Calculated properties

When AuNi in C2/m (biaxially strained by -3% in the (100) plane) is calculated with LDA, the N(E) within ~0.2 eV of E<sub>F</sub> is 1.186 states/eV per atom, the spin polarization around the Fermi energy is -53.47 % and the maximum spin magnetic moment on a single atom is 0.302 μB.

We ran optB88-vdW on HgI<sub>2</sub>NP in Amm2 (at 3 gigapascals) and found that its calculated energy band gap is 0.75 eV.

When AlGaO<sub>3</sub> in P2<sub>1</sub> (+1.5% [100] uniaxial strain, lateral dimensions fixed) is calculated with GGA-PBEsol (remark: doubtful), the reciprocal of the direction-averaged inverse hole effective mass is 4.029 mₑ.

When Ba<sub>3</sub>O<sub>9</sub>Ti<sub>2</sub>Zr in P4/mmm (biaxially strained by -2.4% in the (001) plane) is calculated with PET-OMAD-S (machine-learned potential), the ΔE vs. the undeformed cell is 17.46 meV per atom and the average in-plane stress (tensile positive) is -9.199 GPa.

We ran GGA-PBEsol on Mg2PCl in P-6m2 and found that its average volume per atom is 22.4 Å^3/atom.

We ran GFN1-xTB (tight binding) on Al4NP3 in R3m (on the lattice of Ga4NP3) and found that its bulk modulus B<sub>0</sub> is 58 GPa.

When ordered In<sub>0.375</sub>Al<sub>0.625</sub>P in P3m1 is calculated with PET-MAD-S 1.6 (machine-learned potential), the bulk modulus B<sub>0</sub> is 75 GPa.

We ran HSEsol on PtSe<sub>6</sub>SnV in P3m1 (biaxially strained by +2% in the (0001) plane) and found that its calculated energy band gap is 0.00 eV.

When C<sub>6</sub>Cr<sub>19</sub>Lu<sub>5</sub> in Cmmm is calculated with GGA-PBE, the heat of formation is 0.07 eV per atom.

When AsBiNi<sub>2</sub>Zn<sub>2</sub> in P4mm is calculated with GGA-PBE, the N(E) within ~0.2 eV of E<sub>F</sub> is 0.469 states/eV per atom.

When CuIr in P-3m1 is calculated with vdW-DF-cx, the N(E) within ~0.2 eV of E<sub>F</sub> is 0.787 states/eV per atom.

When GaAl3As4 in P2/m (+2% biaxial strain in the (100) plane) is calculated with SevenNet-l3i5 (machine-learned potential), the ΔE vs. the undeformed cell is 3.315 meV per atom and the average in-plane stress (tensile positive) is 1.399 GPa.

When Ga2AlN3 in P3m1 (+2.4% uniaxial strain along [11-20]) is calculated with LDA, the mean strain normal to the load axis is -0.609 %.

We ran PW91 on CsCuI<sub>3</sub> in P6<sub>3</sub>/mmc (remark: doubtful: it includes the strain energy of another functional's geometry) and found that its heat of formation is -0.77 eV per atom.

When Heusler MnNi<sub>2</sub>Sn in Fm-3m is calculated with r2SCAN+rVV10, the heat of formation is -0.28 eV per atom. Measurements on MnNi2Sn (Fm-3m) find a formation enthalpy of -119 kJ/mol (give or take 0.03, by high-temperature direct reaction calorimetry).

We ran CHGNet 0.3.0 (machine-learned potential) on CuOTeV in P4/nmm and found that its average volume per atom is 16.7 Å^3/atom.

When ordered Sn<sub>0.5</sub>Ge<sub>0.5</sub>Se in R-3m is calculated with PET-MAD-S 1.6 (machine-learned potential) (remark: without LO-TO splitting), the highest optical phonon frequency at Γ is 163 cm⁻¹.

We ran GGA-PBEsol on CdCu<sub>4</sub>S<sub>8</sub>Sn<sub>2</sub>Zn in P-42m (biaxially strained by +0.5% in the (001) plane) and found that its cell parameter a is 5.479 Å, its lattice constant c is 10.75 Å, its crystallographic density D<sub>x</sub> is 4.763 g/cc, its average nearest-neighbor distance ⟨d<sub>NN</sub>⟩ is 2.321 Å, its shortest Sn–neighbor distance in the first coordination shell is 2.448 Å and its longest center-to-vertex distance in the Sn coordination polyhedron is 2.448 Å.

We ran GW (G0W0@PBEsol) on O3-NaCoO2 in R-3m and found that its calculated min. direct gap is 1.810 eV.

We ran WC on Ba<sub>3</sub>ZnTa<sub>2</sub>O<sub>9</sub> (barium zinc tantalate) in P-3m1 (remark: doubtful: it includes the strain energy of another functional's geometry) and found that its heat of formation is -3.07 eV per atom.

When Cd<sub>3</sub>MgSSe<sub>3</sub> in R3m is calculated with optB88-vdW, the reciprocal of the direction-averaged inverse hole effective mass is 0.274 mₑ.

When La<sub>2</sub>O<sub>5</sub>TeTi<sub>2</sub> in P4/mmm is calculated with GGA-PBEsol, the average volume per atom is 15.3 Å^3/atom.

We ran MS2 on GaO<sub>7</sub>ScSi<sub>2</sub> in C2 and found that its calculated energy band gap is 4.57 eV.

When CaHf<sub>2</sub>O<sub>6</sub>Sr in P4/mmm is calculated with GGA-PBE (remark: without LO-TO splitting), the highest optical phonon frequency at Γ is 801 cm⁻¹.